Calculated properties

HSE06+D3(BJ) run on rhombohedral ordered Ga0.6Al0.4P (space group R3m, #160), (11-20)-oriented surface, 3.9 Å thin film finished: computed smallest direct gap = 2.916 eV
HSE06@PBE run on w-BN, (10-10)-oriented surface, 6.6 Å thin film finished: computed smallest direct gap = 6.001 eV; vs expt.: BN (hexagonal (layered), P63/mmc): smallest direct gap 6.42 eV (film, 300 K, photocurrent excitation spectroscopy)